* B1 SbSc: PET-OMAD-S (machine-learned potential) bulk modulus 67 GPa; vs measured: bulk modulus = 58 GPa (powder, synchrotron X-ray diffraction under pressure)
* Mg2Si (No. 225): PBEsol lattice constant a 6.325 angstrom, density 2.014 g/cm^3, average distance from each atom to its closest neighbor 2.739 angstrom; vs measured: a = 6.35 Å (β (antifluorite), precipitate in Al alloy matrix), density = 1.94 g/cm³ (300 K)
* BSc3Sn (No. 221): optB88-vdW mean atomic volume 20.1 Å^3/atom; vs measured: volume = 19.10 Å³/atom (diffraction)
* Co3OsAl4 (Im-3m): PBEsol density of states within about 0.4 eV of the Fermi energy 0.440 states/eV per atom, polycrystalline shear modulus in the Voigt-Reuss-Hill approximation 132.7 GPa, Hill Young's modulus E_H 328.3 GPa, max. Γ phonon freq. (computed cell) 430.8 cm-1, formation energy referenced to the Pm-3m phases of OsAl and CoAl 1.933 meV per atom, Poisson's ratio from the Hill-averaged bulk and shear moduli 0.237
* CoNiSi2 (No. 123): PBEsol ΔH_f -0.46 eV/atom
* zinc-blende BP (F-43m), +0.75% biaxial strain in the (110) plane: PBEsol (remark: doubtful) electron band mass 0.31 m_0; vs measured: unstrained BP (zincblende, F-43m): electron mass = 0.67 m_e (300 K)
* CTaW (No. 156): PBEsol resistivity ρ at 300 K 10.7 μΩ cm
* AuCd-type MoPt: PBEsol aggregate shear-wave velocity V_S 3.110 km/s, elastic-constant Debye temperature T_D 419.5 K